| Formula | Space group | Case | Method | Result | experimental value |
|---|---|---|---|---|---|
| Sr-Mg-Bi compound SrMg2Bi2 | P-3m1 | - | PBEsol | lattice constant a 4.793 Å; lattice constant c 7.879 Å; density 5.872 g/cm³; mean distance to the nearest neighbour 3.026 Å; shortest distance between two atoms 2.934 Å | - |
| Ni-Zn-Sn compound NiZnSn2 | P-3m1 | (10-10) surface, 14.4 Å slab | PBEsol | density of states within about 0.2 eV of the Fermi level 0.438 states/eV per atom | - |
| B33 NiZr | Cmcm | - | MACE-MPA-0 (machine-learned potential) | volume 16.8 Å³/atom | volume 16.65 Å³/atom (diffraction) |
| K2AlBZrO6 | R3m | - | HSE06@PBE | theoretical band gap 5.12 eV | - |